Task: estimate the DFT-PBEsol result for Be2Mn in #194 (+1.6% (0001) biaxial strain, out-of-plane dimension fixed).
Answer: electronic density of states near the Fermi level (within about 0.4 eV) 0.660 states/eV per atom, energy relative to the unstrained structure 6.147 meV per atom and mean biaxial stress (tension positive) 7.565 GPa

Task: estimate the DFT-PBEsol result for ScInAl2N4 in #156 (-3% (10-10) biaxial strain, out-of-plane dimension fixed) (remark: without LO-TO splitting).
Answer: highest optical phonon frequency at Γ 801 1/cm

Task: estimate the PET-MAD-S 1.6 (machine-learned potential) result for SiIn in #186.
Answer: mean atomic volume 27 Å³ per atom

Q: What does DFT-PBE give for HfN in P63/mmc?
A: The electronic density of states near the Fermi level (within about 0.2 eV) is 0.370 states/eV per atom.

Q: What does PBE+D3(BJ) give for WReS3Se in #156?
A: The lattice parameter a is 3.139 Å, the c is 12.43 Å, the ρ is 8.531 g/cm^3 and the avg. NN distance rNN is 2.422 Å.

Q: What does DFT (LDA) give for InGaPAs in #160 (biaxial ε∥ = -1.2%, (0001) plane) (remark: without LO-TO splitting)?
A: The highest optical phonon frequency at Γ is 326 1/cm.

Task: estimate the PBE+D3(BJ) result for AlBNP in P-6m2 (+1.5% biaxial strain in the (0001) plane, other dimensions held).
Answer: avg. NN distance rNN 1.852 Å, minimum distance from N to its nearest neighbors 1.852 Å and largest N–ligand distance in the first coordination shell 1.852 Å

Task: estimate the rigid-ion Morse (force field) result for ZrSi3O8 in #42 (+3% (100) biaxial strain, out-of-plane dimension fixed).
Answer: energy relative to the unstrained structure 24.88 meV per atom and mean biaxial stress (tension positive) 5.976 GPa

Task: estimate the DFT-PBEsol result for a freestanding sheet of VSeTe (uniaxially strained by +2% along a shortest lattice vector).
Answer: electron affinity 5.2 eV

Q: What does MACE-MPA-0 (machine-learned potential) give for ScGaO3 in #148 (R-3 chemical order, 38% hetero-pairs)?
A: The mean atomic volume is 11 Å³ per atom.

Task: estimate the DFT-PBE result for half-Heusler LuPtBi.
Answer: ρ 12.98 g/cm^3, avg. NN distance rNN 2.887 Å, lattice parameter a 6.667 Å and average nearest-neighbor distance at the 4-coordinate Lu site 2.887 Å
Experimentally, LuPtBi (F-43m) has a = 6.578 Å (single crystal, X-ray diffraction).

Task: estimate the DFT-PBEsol result for CaIn2P2 in #194.
Answer: ρ 4.550 g/cm^3, avg. NN distance rNN 2.664 Å, lattice parameter a 4.019 Å, c 17.30 Å and average nearest-neighbor distance at the 6-coordinate Ca site 2.914 Å
In the lab, CaIn2P2 (P63/mmc) shows a = 4.022, c = 17.408 Å (single crystal, 90 K, single-crystal X-ray diffraction).